Computed values

| Formula | Space group | System | Theory | Result | experiment |
|---|---|---|---|---|---|
| Zn2SSe | P3m1 | -0.75% uniaxial strain along [11-20] | Stillinger-Weber (force field) | energy relative to the unstrained cell 0.347 meV/atom; uniaxial stress, positive in tension -0.693 GPa | - |
| CdIn2Se4 | P-42m | - | mBJ | calculated band gap 1.9 eV | band gap = 1.55 eV (photocurrent spectral response in a photoelectrochemical cell) |